According to SevenNet-l3i5+D3(BJ) (machine-learned potential), YSc4N5 in R-3m, rhombohedral has a G_VRH of 137.5 GPa, an aggregate Young's modulus Y (VRH) of 333.0 GPa, a single-crystal elastic constant C11 of 367.5 GPa, a single-crystal elastic constant C12 of 97.87 GPa, a single-crystal elastic constant C13 of 103.9 GPa and a single-crystal elastic constant C33 of 383.6 GPa. At the PET-OMat-S (machine-learned potential) level, IrPt5GeSi5 in Pm shows a G_VRH of 60.05 GPa and an aggregate Young's modulus Y (VRH) of 161.7 GPa. According to MACE-MPA-0+D3(BJ) (machine-learned potential), Ca2TiPtO6 in C2/m has a G_VRH of 82.98 GPa, an aggregate Young's modulus Y (VRH) of 214.2 GPa, a VRH Poisson's ratio of 0.291, a longitudinal sound speed in the polycrystalline material of 6.756 km/s, a transverse elastic wave velocity in the polycrystal of 3.668 km/s and an elastic-constant Debye temperature T_D of 543.2 K. According to DFT (PBEsol), GaIn2Sb3 in I-4m2, tetragonal (remark: doubtful) has a G_VRH of 21.47 GPa, an aggregate Young's modulus Y (VRH) of 55.61 GPa, a single-crystal elastic constant C11 of 75.41 GPa, a single-crystal elastic constant C12 of 25.14 GPa, a single-crystal elastic constant C13 of 34.79 GPa and a single-crystal elastic constant C33 of 66.64 GPa. At the PET-OMat-S (machine-learned potential) level, AuCoMn2Sb2 in R3m, rhombohedral shows a G_VRH of 36.26 GPa, an aggregate Young's modulus Y (VRH) of 96.56 GPa, a single-crystal elastic constant C11 of 141.1 GPa, a single-crystal elastic constant C12 of 72.98 GPa, a single-crystal elastic constant C13 of 70.17 GPa and a single-crystal elastic constant C33 of 150.9 GPa. In the lab, InN (P63mc) shows a C12 of 104 GPa (wurtzite, 300 K). In the lab, InN (P63mc) shows a C11 of 225 GPa (film, grazing-incidence inelastic x-ray scattering), a C13 of 108 GPa (film, grazing-incidence inelastic x-ray scattering) and a C33 of 265 GPa (film, grazing-incidence inelastic x-ray scattering). At the DFT (PBEsol) level, wurtzite InN in P6_3mc, hexagonal shows a G_VRH of 53.85 GPa, an aggregate Young's modulus Y (VRH) of 142.7 GPa, a single-crystal elastic constant C11 of 215.0 GPa, a single-crystal elastic constant C12 of 108.0 GPa, a single-crystal elastic constant C13 of 89.23 GPa and a single-crystal elastic constant C33 of 223.2 GPa. According to PET-OMAD-S (machine-learned potential), Bi4AlGa3 in R3m, rhombohedral has a G_VRH of 16.88 GPa, an aggregate Young's modulus Y (VRH) of 44.39 GPa, a single-crystal elastic constant C11 of 67.05 GPa, a single-crystal elastic constant C12 of 28.67 GPa, a single-crystal elastic constant C13 of 24.40 GPa and a single-crystal elastic constant C33 of 70.70 GPa. At the MACE-MPA-0 (machine-learned potential) level, BiMgSr2O6 in Fm-3m, cubic shows a G_VRH of 50.66 GPa, an aggregate Young's modulus Y (VRH) of 129.8 GPa, a single-crystal elastic constant C11 of 176.9 GPa, a single-crystal elastic constant C12 of 60.03 GPa and a single-crystal elastic constant C44 of 46.06 GPa. At the PET-OMat-S (machine-learned potential) level, VKSe2 in R3m, rhombohedral shows a G_VRH of 14.70 GPa, an aggregate Young's modulus Y (VRH) of 39.51 GPa, a single-crystal elastic constant C11 of 52.96 GPa, a single-crystal elastic constant C12 of 38.83 GPa, a single-crystal elastic constant C13 of 29.32 GPa and a single-crystal elastic constant C33 of 82.43 GPa. At the PET-MAD-S 1.6 (machine-learned potential) level, CsCl-type ZnPd shows a G_VRH of 26.23 GPa, an aggregate Young's modulus Y (VRH) of 73.82 GPa, a single-crystal elastic constant C11 of 134.5 GPa, a single-crystal elastic constant C12 of 131.7 GPa, a single-crystal elastic constant C44 of 80.72 GPa and a VRH Poisson's ratio of 0.407. According to MACE-MPA-0 (machine-learned potential), LiAg7O4 in R-3m has a G_VRH of 4.63 GPa, an aggregate Young's modulus Y (VRH) of 13.54 GPa, a single-crystal elastic constant C11 of 72.39 GPa, a single-crystal elastic constant C12 of 65.16 GPa, a single-crystal elastic constant C13 of 53.16 GPa and a single-crystal elastic constant C33 of 57.98 GPa. At the DFT (PBEsol) level, Mg2STe in P3m1, trigonal shows a G_VRH of 13.30 GPa, an aggregate Young's modulus Y (VRH) of 36.26 GPa, a single-crystal elastic constant C11 of 64.41 GPa, a single-crystal elastic constant C12 of 35.73 GPa and a single-crystal elastic constant C13 of 32.05 GPa. According to SevenNet-l3i5 (machine-learned potential), SnSi5 in Cmc2_1, orthorhombic has a G_VRH of 26.94 GPa, an aggregate Young's modulus Y (VRH) of 70.56 GPa, a VRH Poisson's ratio of 0.310, a Vickers hardness (empirical model) of 4.068 GPa, a longitudinal sound speed in the polycrystalline material of 5.738 km/s and a transverse elastic wave velocity in the polycrystal of 3.013 km/s. According to PET-OMat-S (machine-learned potential), HfTaTi2O8 in Pmmm has a G_VRH of 94.67 GPa, an aggregate Young's modulus Y (VRH) of 246.8 GPa, a VRH Poisson's ratio of 0.303, a longitudinal sound speed in the polycrystalline material of 6.951 km/s, a transverse elastic wave velocity in the polycrystal of 3.692 km/s and an elastic-constant Debye temperature T_D of 542.3 K. At the MACE-MPA-0 (machine-learned potential) level, Hg2SSe in R-3m, rhombohedral shows a G_VRH of 18.20 GPa, an aggregate Young's modulus Y (VRH) of 49.57 GPa, a single-crystal elastic constant C11 of 83.88 GPa, a single-crystal elastic constant C12 of 47.81 GPa, a single-crystal elastic constant C13 of 47.05 GPa and a single-crystal elastic constant C33 of 87.21 GPa. At the PET-MAD-S 1.6 (machine-learned potential) level, Mo3IrCuAl3 in P3m1 shows a G_VRH of 73.08 GPa, an aggregate Young's modulus Y (VRH) of 190.9 GPa, a single-crystal elastic constant C11 of 268.6 GPa, a single-crystal elastic constant C12 of 111.6 GPa, a single-crystal elastic constant C13 of 99.08 GPa and a single-crystal elastic constant C33 of 320.2 GPa. At the PET-OMAD-S (machine-learned potential) level, HfMoSi4 in Cmme shows a G_VRH of 94.08 GPa, an aggregate Young's modulus Y (VRH) of 235.9 GPa, a VRH Poisson's ratio of 0.254, a longitudinal sound speed in the polycrystalline material of 6.226 km/s, a transverse elastic wave velocity in the polycrystal of 3.576 km/s and an elastic-constant Debye temperature T_D of 484.4 K. According to MACE-MPA-0 (machine-learned potential), Mn2SiMoO7 in Cm has a G_VRH of 42.00 GPa, an aggregate Young's modulus Y (VRH) of 110.4 GPa, a VRH Poisson's ratio of 0.315, a longitudinal sound speed in the polycrystalline material of 6.288 km/s, a transverse elastic wave velocity in the polycrystal of 3.271 km/s and an elastic-constant Debye temperature T_D of 459.9 K. At the DFT-LDA level, SnPbO2 in P4mm, tetragonal shows a G_VRH of 22.69 GPa, an aggregate Young's modulus Y (VRH) of 57.97 GPa, a single-crystal elastic constant C11 of 95.66 GPa, a single-crystal elastic constant C12 of 84.01 GPa and a single-crystal elastic constant C13 of 23.19 GPa. According to SevenNet-0 (machine-learned potential), Co2OTe in P2_1/m, monoclinic (remark: doubtful) has a G_VRH of 44.45 GPa, an aggregate Young's modulus Y (VRH) of 121.2 GPa, a VRH Poisson's ratio of 0.363, a longitudinal sound speed in the polycrystalline material of 5.171 km/s, a transverse elastic wave velocity in the polycrystal of 2.395 km/s and an elastic-constant Debye temperature T_D of 333.2 K. At the PET-OMAD-S+D3(BJ) (machine-learned potential) level, GeSi4C5 in R3m, rhombohedral shows a G_VRH of 169.7 GPa, an aggregate Young's modulus Y (VRH) of 402.2 GPa, a single-crystal elastic constant C11 of 461.6 GPa, a single-crystal elastic constant C12 of 115.3 GPa, a single-crystal elastic constant C13 of 60.22 GPa and a single-crystal elastic constant C33 of 519.7 GPa. According to PET-OMAD-S (machine-learned potential), Sn4Cu3Au4Pd in C2/m, monoclinic has a G_VRH of 27.28 GPa, an aggregate Young's modulus Y (VRH) of 75.48 GPa, a VRH Poisson's ratio of 0.383, a longitudinal sound speed in the polycrystalline material of 3.456 km/s, a transverse elastic wave velocity in the polycrystal of 1.503 km/s and an elastic-constant Debye temperature T_D of 193.3 K. At the MACE-MPA-0 (machine-learned potential) level, Ga2Cu3Ag3 in P-6m2, hexagonal shows a G_VRH of 27.76 GPa, an aggregate Young's modulus Y (VRH) of 76.11 GPa, a single-crystal elastic constant C11 of 128.7 GPa, a single-crystal elastic constant C12 of 78.10 GPa, a single-crystal elastic constant C13 of 79.86 GPa and a single-crystal elastic constant C33 of 152.3 GPa. According to GFN1-xTB (tight binding), Al2In5P4As3 in R3m, rhombohedral has a G_VRH of 20.14 GPa, an aggregate Young's modulus Y (VRH) of 54.44 GPa, a single-crystal elastic constant C11 of 90.18 GPa, a single-crystal elastic constant C12 of 47.82 GPa, a single-crystal elastic constant C13 of 41.79 GPa and a single-crystal elastic constant C33 of 106.6 GPa.